compound & symmetry & case & experiment & theory & remark & result \\
\hline
V5Ge & Cmmm & - & - & optB88-vdW & doubtful: the average over energy may be far from the value at the Fermi level itself, and can even change the other way & electronic DOS in a window of about ±0.2 eV centered on the Fermi energy 0.939 states/eV per atom \\
CrGa & I-4m2 & - & - & GGA-PBEsol & - & magnetization M 0.00 μ_B/atom \\
Pb$_{3}$Be$_{3}$S$_{2}$Se$_{4}$ & Cm, #8 & +1.5% uniaxial strain along [010], other dimensions held & - & r²SCAN & - & mean NN distance 2.341 Å; distance from lead to the closest atom in its first coordination shell 2.695 Å; maximum first-shell bond length around lead 3.121 Å \\
K$_{2}$SnAs$_{2}$ & Ibam, #72 & +1.6% uniaxial strain along [010] & - & HSE & - & maximum first-shell bond length around potassium 4.166 Å; mean transverse strain ε$_{trans}$ -0.510 % \\
SbAlI$_{6}$ & C2/m, #12 & - & volume = 43.04 Å³/atom (diffraction) & rev-vdW-DF2 & - & volume per atom 41.8 Å^3/atom \\
ordered Hg$_{0.5}$Cd$_{0.5}$S$_{0.5}$Te$_{0.25}$Se$_{0.25}$ & P1, #1 & - & - & r²SCAN & - & volume per atom 29.0 Å^3/atom \\
Rb$_{2}$NaFeBr$_{6}$ & Immm, #71 & spins up-up-down & - & LDA+U & - & largest local spin magnetic moment μ$_{spin}$ 3.981 μB; energy relative to the FM-initialized state -17.90 meV per Fe atom \\
MnCo$_{15}$ & Pm-3m, #221 & - & - & vdW-DF2 & - & volume per atom 11.9 Å^3/atom \\
ordered Hg$_{0.25}$Zn$_{0.75}$Se & P-4m2, #115 & - & - & SCAN+rVV10 & - & volume per atom 23.9 Å^3/atom \\
Ag7Ni2 & Fmmm & - & - & GGA-PBEsol & - & E$_{f}$ 0.14 eV/atom \\
Si4GeSn3 & P3m1 & +1.6% biaxial strain in the (0001) plane & - & r²SCAN & - & lattice strain perpendicular to the (0001) planes -0.592 % \\
YIn$_{3}$AlN$_{5}$ & Imm2, #44 & - & - & DFT-LDA & - & hole effective mass m$_{h}$* harmonically averaged over directions 0.617 m₀ \\
YbPd$_{2}$Pt & P4/mmm, #123 & -1.6% biaxial strain in the (001) plane & - & LDA+SOC & - & volume per atom 15.7 Å^3/atom \\
In2AlBP4 & Amm2 & - & - & HSE & - & calculated minimum vertical band gap 1.045 eV; optical transition energy (median) 5.118 eV \\
MnCr$_{6}$Ga$_{6}$ & Immm, #71 & - & - & PET-OMat-S (machine-learned potential) & - & volume per atom 14.2 Å^3/atom \\
ordered RuSi$_{0.5}$Ge$_{0.5}$ & P2$_{1}$, #4 & on the lattice of Fe2SiGe & unstrained RuSi0.5Ge0.5 (alloy, P213): band gap = 0.2 eV (electrical transport) & HSE & - & calculated minimum vertical band gap 0.757 eV \\
H$_{6}$SeSBr$_{2}$ & R3m, #160 & +0.5% biaxial strain in the (0001) plane & - & HSE06+D3 & - & volume per atom 16.4 Å^3/atom \\
Na2Cd2GeSn & P-6m2 & - & - & PBEsol+SOC & without LO-TO splitting & maximum zone-center phonon frequency (no LO-TO splitting) 190 cm-1 \\
MgAg$_{2}$ZrSe$_{4}$ & I-4, #82 & - & - & rMS-RPBEl & - & calculated E$_{g}$ 1.81 eV \\
B1 aluminum nitride & - & -1.5% uniaxial strain along [001] & - & rVV10 & - & hole effective mass m$_{h}$* harmonically averaged over directions 0.598 m₀; strain energy per atom 1.924 meV/atom; uniaxial normal stress (compression negative) -4.876 GPa \\
NaCuMnSe$_{2}$ & Cm, #8 & +0.8% biaxial strain in the (001) plane & - & GGA-PBEsol & - & magnetization M 0.00 μ_B/atom \\
ordered Zr$_{0.5}$Ti$_{1.5}$CoNiGe$_{2}$ & Pm, #6 & at 4.5 GPa & - & HSE & - & electronic DOS in a window of about ±0.4 eV centered on the Fermi energy 0.438 states/eV per atom \\
cubic perovskite cesium lead fluoride & - & - & - & r²SCAN & - & calculated E$_{g}$ 3.18 eV \\
Mn2Zn3Al3 & Pmmm & - & - & AM05 & doubtful: it includes the strain energy of another functional's geometry & E$_{f}$ -0.17 eV/atom \\